Computed values

Compound	Space group	Case	Method	Volume [Å³/atom]	lab value
VTa3Ti4C8	C2/m	+2.4% [001] uniaxial strain	DFT-PBE	10.6	-
ZnPb3S4	R-3m	at a pressure of 1 GPa	DFT-PBEsol	22.6	-
L12 Ni3Mn	Pm-3m	-	DFT-r2SCAN	11.2	volume 11.60 Å³/atom (diffraction)
Nb4TiZrN6	C2	at a pressure of 9 GPa	DFT-PBEsol	10.2	-
ordered CdSe0.5Te0.5	P3m1	-	PET-OMat-S (machine-learned potential)	33.0	-
high quartz (SiO2)	-	-	RPBE	14.2	volume 13.23 Å³/atom (diffraction)
Sr2ZrHfO6	P4/mbm	-	DFT-PBEsol	13.6	-
ordered Ta0.5Nb0.5N	P3m1	-	DFT-PBEsol	12.8	-
ordered Sn0.25Ge0.75O2	Pmmm	-	DFT-PBE	10.5	-
Cr2CuO4	Fd-3m	(111) in-plane biaxial strain of -0.75%	DFT-PBE	10.4	unstrained Cr2CuO4 (I41/amd): volume 10.13 Å³/atom (295 K, diffraction)
Au2CsCl3	Cmcm	-	DFT-PBEsol	29.0	-
trigonal ZrLi2F6	-	(0001) in-plane biaxial strain of -1%	DFT-PBEsol	10.9	unstrained ZrLi2F6 (P-31m): volume 11.12 Å³/atom (diffraction)
NbHf5N6	C2/m	-1% [100] uniaxial strain	MACE-MPA-0 (machine-learned potential)	11.5	-
Sn4Cu3Au	P2/m	-	PET-OMAD-S (machine-learned potential)	19.3	-
TaNb2VO10	Pm	-1.2% uniaxial strain along [010]	PET-OMat-S+D3(BJ) (machine-learned potential)	13.8	-
WTa3Se8	Imm2	-	PBE+D3(BJ)	21.0	-